Calculations on a monoclinic CoPt2Ni4(100) slab (C2/m) (8.4-Å-thick slab) with HSE06 yield a calculated band gap of 0.00 eV.
Calculations on the (100) surface of MgZnO2 (Pmmn) (7.5 Å film) with HSE06 yield a calculated band gap of 2.12 eV. In the lab, Mg0.5Zn0.5O (alloy) shows a band gap of 4.5 eV (film, metastable solid solution).
With MN12-SX, we obtain for brannerite-type ZnV2O6 (C2/m) a calculated band gap of 3.80 eV. In the lab, it shows a band gap of 2.09 eV (powder, diffuse reflectance).
Calculations on tetragonal Sc2NiGa (P4/mmm) with HISS yield a calculated band gap of 0.00 eV.
With r²SCAN, we obtain for the (110) surface of Ba8Ca (I4/mmm) (9.0 Å film) a calculated band gap of 0.00 eV.
Calculations on the (010) surface of MoIr5 (C2/m) (7.7 Å film) with HSE12+SOC yield a calculated band gap of 0.00 eV.
Calculations on hexagonal ZrCuSn (P-6m2) with HSE06 yield a calculated band gap of 0.00 eV.
Calculations on Ta8Pt (I4/mmm) with HSE12s yield a calculated band gap of 0.00 eV.